Calculated properties

compound & space group & case & observed & theory & result \\
\hline
Ge4SSe7 & P3m1 & - & - & rVV10 & C33 27.34 GPa; C44 7.55 GPa; Poisson's ratio (Hill) 0.327 \\
NaAsTe2 & R-3m & - & - & DFT (r2SCAN) & volume 28.7 Å^3/atom \\
ZrAlB4 & Pmmm, No. 47 & 1 + 1 superlattice & - & hybrid DFT (HSE06) & calculated VBM–CBM gap 0.00 eV \\
Rh2CdHg3 & Cmmm & -1.5% uniaxial strain along [010] & - & hybrid DFT (HSE06) & density of states within about 0.2 eV of the Fermi energy 0.260 states/eV per atom; energy difference ΔE with respect to the unstrained lattice 1.300 meV/atom; σ (uniaxial, tension positive) -1.429 GPa \\
In4N2PSb & P3m1, No. 156 & on the lattice of In4N2PAs & - & DFT (r2SCAN) & calculated VBM–CBM gap 0.00 eV \\
Ta3AlC2 MAX phase & - & +1.5% uniaxial strain along [0001] & unstrained Ta3AlC2 (P63/mmc): volume = 13.18 Å³/atom (293 K, diffraction) & DFT (PBEsol) & volume 13.2 Å^3/atom \\
HfW4VN6 & P3m1, No. 156 & on the lattice of HfTi4VN6 & - & N12 & density of states within about 0.4 eV of the Fermi energy 0.539 states/eV per atom \\
Nb5W & Cmmm, No. 65 & - & - & hybrid DFT (HSE06) & heat of formation -0.01 eV atom⁻¹ \\
InAl2P3 & I-4m2, No. 119 & +1% uniaxial strain along [001] & - & DFT (LDA) & calculated lowest direct band-gap energy E_dir 1.660 eV \\
Ba3BeN2O & P4/mmm, No. 123 & - & - & TPSS & calculated VBM–CBM gap 0.56 eV \\
AuAlSeS & P-1, No. 2 & - & - & DFT (r2SCAN) & theoretical density 6.783 g/cm3; ⟨dNN⟩ 2.395 Å; cell length a 3.681 Å; cell length b 6.298 Å; lattice parameter c 7.541 Å; mean nearest-neighbour (NN) distance of sulfur for a coordination number of 4 2.435 Å \\
Zr3Co4Zn & R-3m, No. 166 & - & - & BEEF-vdW & magnetization M 0.28 μB per atom \\